Task: estimate the r2SCAN result for ZnGaON (Pmc2$_1$).
Answer: static dielectric constant 10.1

Q: What does r2SCAN give for Ge$_7$Si$_{25}$ (P1)?
A: The static dielectric constant is 12.3.

Q: What does r2SCAN and r2SCAN+rVV10 give for LaAs$_2$ (P2$_1$/c)?
A: The static dielectric constant is 22.5.

Q: What does r2SCAN give for TiGeO$_4$ (Cmmm)?
A: The static dielectric constant is 56.1.

Task: estimate the r2SCAN and r2SCAN+rVV10 result for orthorhombic SiP$_2$ (Pbam).
Answer: static dielectric constant 9.3
As measured, SiP2 (orthorhombic layered, Pnma) has a static permittivity of 8.1 (film, along c, Hall carrier density versus top gate voltage).

Q: What does r2SCAN give for ZnIn$_2$GeO$_6$ (R3)?
A: The static dielectric constant is 14.8.

Task: estimate the r2SCAN+U and HSE06 result for LaCr(PO$_4$)$_2$ (P-3).
Answer: static dielectric constant 19.0

Q: What does r2SCAN+U and HSE06 give for ZnCo2F6 (P-31m)?
A: The static dielectric constant is 6.8.

Q: What does r2SCAN give for NaAuF$_4$ (I4/mcm)?
A: The static dielectric constant is 4.9.

Q: What does r2SCAN give for fluor-topaz (Al$_2$SiO$_4$F$_2$)?
A: The static dielectric constant is 6.5.
Measurements on it find a static permittivity of 6.42 (topaz, 298 K, at 100 kHz, natural mineral, before irradiation).

Task: estimate the r2SCAN result for CaInAlS$_4$ (Cmcm).
Answer: static dielectric constant 9.9

Task: estimate the r2SCAN and r2SCAN+rVV10 result for BaSnSeS (P6$_3$mc).
Answer: static dielectric constant 20.4

Task: estimate the r2SCAN result for La$_2$AlN$_3$ (C2/c).
Answer: static dielectric constant 35.1

Q: What does r2SCAN+U and PBEsol+U give for CaCoN (P4$_2$/mmc)?
A: The static dielectric constant is 17.0.

Task: estimate the r2SCAN+U and HSE06 result for Fe$_3$OF$_5$ (C2/m).
Answer: static dielectric constant 8.2

Q: What does r2SCAN give for TbRhO$_3$ (Pnma)?
A: The static dielectric constant is 17.0.

Task: estimate the r2SCAN result for Ca$_3$BiO$_3$Cl$_3$ (Pnma).
Answer: static dielectric constant 17.2

Task: estimate the r2SCAN and r2SCAN+rVV10 result for TlTmTe$_2$ (R-3m).
Answer: static dielectric constant 20.3

Task: estimate the r2SCAN and r2SCAN+rVV10 result for HgCN$_2$ (P2$_1$/c).
Answer: static dielectric constant 11.2

Q: What does r2SCAN give for BeP$_2$ (P4$_1$2$_1$2)?
A: The static dielectric constant is 8.8.

Task: estimate the r2SCAN result for Ag3Cu3P2S8 (P1).
Answer: static dielectric constant 9.6

Q: What does r2SCAN give for LaHo$_3$S$_6$ (P2$_1$/m)?
A: The static dielectric constant is 15.9.

Q: What does r2SCAN give for half-Heusler LiAlSi?
A: The static dielectric constant is 16.6.

Task: estimate the r2SCAN result for CaSeO4 (Cmce).
Answer: static dielectric constant 7.3

Q: What does r2SCAN give for Mg$_4$ZnO$_5$ (C2/m)?
A: The static dielectric constant is 11.8.

Q: What does PBEsol+U give for CuMnO$_3$ (P-1)?
A: The static dielectric constant is 15.8.

Q: What does r2SCAN give for RbLiZn$_2$O$_3$ (P4$_2$/mnm)?
A: The static dielectric constant is 9.5.

Task: estimate the r2SCAN+U and HSE06 result for MgV3O7 (Pnma).
Answer: static dielectric constant 9.8

Task: estimate the r2SCAN result for Hf$_2$N$_2$S (Immm).
Answer: static dielectric constant 25.9

Q: What does r2SCAN give for Li3Ba2TaN4 (C2/c)?
A: The static dielectric constant is 17.3.

Q: What does r2SCAN and HSE06 give for Pb2GdAl3O8 (Pn-3m)?
A: The static dielectric constant is 15.8.

Q: What does r2SCAN give for Mg$_4$P$_6$N$_{12}$Te (I-43m)?
A: The static dielectric constant is 7.8.